Computed values

When Hf3S5Te (No. 156) is calculated with r2SCAN+D3(BJ), the DOS near E_F (about ±0.2 eV) is 0.190 states/eV per atom.
We ran PBEsol+SOC on BCo6Pb2 (No. 189) and found that its magnetization M is 0.74 μB per atom.
When NbFe2Ni8 intermetallic (No. 12) is calculated with r2SCAN meta-GGA (remark: doubtful), the formation enthalpy is -0.11 eV atom⁻¹.
We ran rev-vdW-DF2 on beryllium sulfide (No. 164) and found that its V/N is 15.7 A^3/atom.
We ran DFT (PBEsol) on Pt4Co4Ge (platinum cobalt germanide) (No. 139) and found that its magnetization M is 0.82 μB per atom.
We ran RPA@r2SCAN on ZrV2N (zirconium vanadium nitride) (No. 65) (remark: doubtful: it includes the strain energy of another functional's geometry) and found that its formation enthalpy is -0.75 eV atom⁻¹.
We ran r2SCAN meta-GGA on MgMnSi (magnesium manganese silicide) (No. 129) and found that its formation enthalpy is -0.24 eV atom⁻¹.
We ran N12 on LaLu5IrSe2 (lanthanum lutetium iridium selenide) (No. 38) and found that its DOS near E_F (about ±0.2 eV) is 0.729 states/eV per atom.
When Pt3Si (Pm-3m) is calculated with r2SCAN meta-GGA, the bulk modulus K is 253 GPa.
When Mg2Cd2ZnSe5 (Imm2) is calculated with HSE06 hybrid DFT, the lowest photon energy hν with α ≥ 10 μm⁻¹ is 3.660 eV, the reflectivity at 589 nm is 17.49 %, the refractive index n (λ = 589 nm) is 2.437, the optical constant k at λ = 589 nm is 0.000, the refractive index n (λ = 193 nm) is 2.420 and the optical constant k at λ = 193 nm is 1.768.
We ran r2SCAN meta-GGA on La2Cu3ZnSn4 intermetallic (No. 115) (biaxially strained by +1.5% in the (001) plane) and found that its DOS near E_F (about ±0.2 eV) is 0.266 states/eV per atom, its E(ε) − E(0) is 3.311 meV atom⁻¹ and its average of the two in-plane principal stresses (tension taken as positive) is 1.695 GPa.
When platinum disulfide (No. 164) (in the NiS2 lattice) is calculated with r2SCAN+D3(BJ), the elastic stiffness constant C44 is 91.64 GPa and the Poisson's ratio (Voigt–Reuss–Hill average) is 0.264.
When C18H16N4O2 (P-1) (at 6 GPa) is calculated with rVV10 (remark: doubtful), the harmonic mean of the directional hole effective masses is 4.739 m0.
We ran HSE06 hybrid DFT on LiBa4Bi3O12 (lithium barium bismuth oxide) (No. 229) (uniaxial [111] strain of +1%) (remark: doubtful: two programs disagree under PBEsol) and found that its calculated energy band gap is 2.04 eV.
We ran DFT (PBEsol) on ordered Ga0.125Al0.875P0.25As0.75 (No. 6) (biaxially strained by +2% in the (100) plane) and found that its harmonic mean of the directional hole effective masses is 0.238 m0, its E(ε) − E(0) is 7.095 meV atom⁻¹ and its average of the two in-plane principal stresses (tension taken as positive) is 2.532 GPa.
We ran DFT-LDA on ordered Cd0.25Hg0.75S (No. 38) (remark: doubtful: it includes the strain energy of another functional's geometry) and found that its relative energy E_rel (reference: I-42m ordering) is -0.298 meV atom⁻¹.
When PbCdSnSe3 (lead cadmium tin selenide) (No. 156) is calculated with PET-OMAD-S (machine-learned potential), the formation enthalpy is -0.48 eV atom⁻¹.
When Ba2TiSnS6 (P4mm) (-0.8% biaxial strain in the (001) plane) is calculated with HSE12s, the calculated smallest valence-to-conduction band gap at the same k-point is 0.656 eV.
We ran PET-OMat-S (machine-learned potential) on ordered Ta1.5Nb0.5W (No. 65) and found that its frequency of the lowest Γ-point optical mode (negative values denote imaginary frequencies) is 99.90 1/cm.
We ran PBEsol+DMFT on Gd2MoO2 (gadolinium molybdenum oxide) (No. 139) (uniaxial [001] strain of +1%) and found that its largest long-lived d-shell local moment in the paramagnetic state is 4.072 μB and its largest instantaneous d-shell magnetic moment is 4.186 μB.
When Co2Al3 intermetallic (No. 164) (biaxially strained by +1% in the (11-20) plane) is calculated with MEAM (force field), the V/N is 13.8 A^3/atom.
We ran vdW-DF on ordered InTe0.5Se0.5 (No. 156) and found that its formation enthalpy is -0.48 eV atom⁻¹.
When YAgAl intermetallic (No. 12) is calculated with HSE06 hybrid DFT, the formation enthalpy is -0.47 eV atom⁻¹.
When fluorite-type PtSn2 is calculated with DFT (PBEsol), the V/N is 22.4 A^3/atom. As measured, PtSn2 (Fm-3m) has a volume of 22.25 Å³/atom (diffraction).
We ran HSE03 on NbS2SeSnTe (No. 8) and found that its calculated energy band gap is 0.00 eV.
When A15 niobium-tin (-3% biaxial strain in (110), no Poisson relaxation) is calculated with HSE06 hybrid DFT, the E(ε) − E(0) is 32.47 meV atom⁻¹ and the average of the two in-plane principal stresses (tension taken as positive) is -12.72 GPa.
We ran r2SCAN+D3(BJ) on Br2ISc (No. 12) (biaxially strained by -1.2% in the (001) plane) and found that its average electron effective mass is 1.19 m0.
When WTaMoRu5 (Cm) is calculated with vdW-DF-C09 (remark: doubtful: it includes the strain energy of another functional's geometry), the formation enthalpy is -0.08 eV atom⁻¹.
When LiLuO2 (lithium lutetium oxide) (No. 141) (+1.5% biaxial strain in (110), no Poisson relaxation) is calculated with r2SCANh, the calculated energy band gap is 5.38 eV.
When Ru2Co3Ni intermetallic (No. 6) (at p = 3 GPa) is calculated with r2SCAN meta-GGA, the magnetization M is 1.07 μB per atom.
When Ga4Sb4P5As3 (Pmm2) is calculated with GAM (remark: doubtful: it relaxed to a cell whose proportions differ from the given one's by over 8%), the formation enthalpy is 0.15 eV atom⁻¹.
We ran r2SCAN meta-GGA on Cr2Ru5Rh5 (P-4m2) and found that its DOS near E_F (about ±0.4 eV) is 1.128 states/eV per atom and its relative energy E_rel (reference: Pmmm ordering) is -0.940 meV atom⁻¹.